DFT results

| compound | space group | case | theory | remark | CBM depth below vacuum [eV] | experimental value |
|---|---|---|---|---|---|---|
| MgGe3O4 | - | two-dimensional crystal | hybrid DFT (HSE06) | doubtful | 2.79 | - |
| ordered In0.5Ga0.5Sb(11-20) | P3m1 | t_film = 8.9 Å | DFT (PBE) | - | 3.81 | - |
| ordered Ga0.5Al0.5N(11-20) | P3m1 | t_film = 9.5 Å | DFT (r2SCAN) | - | 3.19 | - |
| TiPtSi | F-43m | (110) surface, 10.4 Å film | HSEsol | doubtful: the step to a band edge, which was taken from another method's bands, may not hold here | 3.97 | - |
| sodium thioantimonate (Na3SbS4) | I-43m | (001)-oriented surface, t_film = 10.7 Å | DFT (PBEsol) | - | 4.18 | - |
| Si2N2O | Cmc21 | (010) surface, 8.3 Å film | PBE0@PBE | - | 2.66 | - |
| MgCd2Zn2Te5 | R3m | (11-20) surface, 6.7 Å film | DFT (PBEsol) | - | 3.65 | - |
| wurtzite zinc oxide(10-10) | - | t_film = 5.7 Å | HSE06@PBE | - | 4.42 | electron affinity = 4.6 eV ((10-10) face) |
| cadmium chloride (CdCl2) | R-3m | two-dimensional crystal, 2-layer stack | rev-vdW-DF2 | - | 4.55 | - |
| 3R-molybdenum disulfide | - | two-dimensional crystal, 4-layer stack | DFT (LDA) | doubtful | 4.68 | MoS2 (P63/mmc): electron affinity = 4 eV |
| ordered Ga0.6Al0.4As(010) | Cm | t_film = 8.1 Å | PBE+D3 | - | 3.93 | - |
| YSc4N5(100) | C2/m | t_film = 9.3 Å | DFT (PBEsol) | - | 3.20 | - |
| Ba2YNbO6 | Fm-3m | (110) surface, 6.0 Å film | DFT (PBEsol) | - | 2.73 | - |
| rhombohedral chromium tribromide | - | two-dimensional crystal, 2-layer stack | DFT (LDA) | - | 5.02 | - |
| β-NaS | P63/mmc | (11-20) surface, 6.7 Å film | DFT (PBE) | - | 2.59 | - |
| TlSe-type thallium indium disulfide(100) | - | t_film = 7.7 Å | DFT (r2SCAN) | - | 4.63 | - |
| ordered InSe0.5S0.5 | P-3m1 | two-dimensional crystal, 3-layer stack | r2SCAN+D3(BJ) | doubtful | 4.65 | - |
| Bi3SbTe3Se3 | - | two-dimensional crystal | DFT (LDA) | - | 4.98 | - |
| ordered Si0.5Ge0.5(001) | Pmma | 5.6 Å thick hydrogen-passivated film | HSE06@PBE | - | 3.07 | - |
| HfZrSeS3 | - | sheet | DFT (PBEsol) | - | 5.33 | - |
| orthorhombic tridymite (silica) | C2221 | (110)-oriented surface, t_film = 8.7 Å | DFT (PBE) | - | 3.08 | SiO2 (amorphous): electron affinity = 0.9 eV (300 K, approximate) |
| BiSbTe3 | C2/m | two-dimensional crystal, 2-layer stack | HSE06@PBE | - | 4.17 | - |
| ordered InTe0.5Se0.5 | R3m | two-dimensional crystal, 1 layer thick | HSE06@PBE | doubtful | 3.87 | - |
| m-hafnium oxide(001) | - | t_film = 10.3 Å | DFT (PBEsol) | - | 3.37 | HfO2 (phase not stated): electron affinity = 2.5 eV |
| tetragonal YOCl | P4/nmm | (100) surface, 9.8 Å film | DFT (PBE) | - | 1.75 | - |
| ordered Hf0.5Ti0.5O2(010) | Pc | t_film = 5.0 Å | DFT (PBE) | - | 4.30 | - |
| ordered SnS0.5Se0.5(100) | Pmn21 | t_film = 6.2 Å | HSE06@PBE | - | 4.13 | - |
| ordered GaSe0.5S0.5 | R3m | two-dimensional crystal, 1 layer thick | HSE06@PBE | doubtful | 3.62 | - |
| 3R-tungsten disulfide | R3m | two-dimensional crystal, 3-layer stack | PBE+D3(BJ) | doubtful | 4.01 | - |
| chalcopyrite CuGaSe2 | I-42d | (110) surface, 6.0 Å film | r2SCAN+D3(BJ) | - | 4.63 | CuGaSe2 (I-42d): electron affinity = 4 eV |
| diamond-cubic germanium(001) | Fd-3m | 8.6 Å thick hydrogen-passivated film | DFT (PBE) | - | 3.79 | - |
| PbBrI | P3m1 | two-dimensional crystal, 1 layer thick | HSE06@PBE | doubtful | 3.83 | - |